Crystal, Symmetry, System, Theory, Remark, Theoretical band gap [eV], measured
Zn2Mo3O8, #186, on the r2SCAN+U structure, HSE06 with spin-orbit coupling, -, 2.9, "band gap = 1.75 eV (polar hexagonal A2Mo3O8 (kamiokite type), single crystal, optical transmittance)"
rock-salt PbTe, Fm-3m, -, r²SCAN-L, -, 1.1, "band gap = 0.29 eV (powder, diffuse reflectance)"
Pb7Bi4Se13, #12, -, B3LYP, it relaxed far from the starting structure, 1.6, "optical gap = 0.23 eV (at an unstated temperature, by diffuse reflectance)"
Ba2CuTeO6, #12, -, DFT-HSE06, -, 3.5, -
Cs2Hg3S4, #72, -, PBE0, -, 3.5, band gap = 2.81 eV (direct)
Na2CdGe2S6, Cc, on the r2SCAN structure, DFT-HSE06, -, 3.4, -
Pb4(BO3)2(SO4), #14, -, r²SCANh, -, 4.2, band gap = 4.03 eV (monoclinic)
AuTeI, P21/c, -, B3LYP, it relaxed far from the starting structure, 2.1, "optical gap = 0.9 eV (approximate value, spectral reflectance)"